DFT results

* Na3Co2O5 [No. 2]: r²SCAN+U cell volume per atom 9.8 Å³ per atom
* Sc5Co2In4 [Pbam]: DFT (r2SCAN) cell volume per atom 19.7 Å³ per atom
* KScSi2O5(OH)2 [No. 4]: r²SCAN+rVV10 cell volume per atom 12.1 Å³ per atom
* ordered Zr0.5Ti0.5As [No. 186]: DFT (r2SCAN) cell volume per atom 18.9 Å³ per atom
* V3Mn3B2C [No. 189]: DFT (PBE) cell volume per atom 9.4 Å³ per atom
* ordered Sr0.5Ca0.5F2 [No. 123]: DFT (r2SCAN) cell volume per atom 14.8 Å³ per atom
* Li6B7C5 [No. 189]: DFT (PBE) cell volume per atom 7.9 Å³ per atom
* LaThAl2 [No. 59]: DFT (r2SCAN) cell volume per atom 28.3 Å³ per atom
* VCl3 (vanadium trichloride) [No. 59]: r²SCAN+rVV10 cell volume per atom 23.4 Å³ per atom; vs lab value: VCl3 (R-3): volume = 22.62 Å³/atom (diffraction)
* NaGaTe2 [No. 15]: DFT (r2SCAN) cell volume per atom 30.6 Å³ per atom
* RhBeAl [No. 62]: DFT (r2SCAN) cell volume per atom 12.3 Å³ per atom
* RhZnGa2 [No. 136]: DFT (r2SCAN) cell volume per atom 17.2 Å³ per atom
* Ho4ScO5Br5 [No. 130]: r²SCAN+rVV10 cell volume per atom 21.0 Å³ per atom
* Ba2Mo5O10 [P-1]: r²SCAN+U cell volume per atom 15.8 Å³ per atom
* AlB4O6N [No. 216]: DFT (r2SCAN) cell volume per atom 7.5 Å³ per atom
* NiBe2B [No. 225]: DFT (PBE) cell volume per atom 7.8 Å³ per atom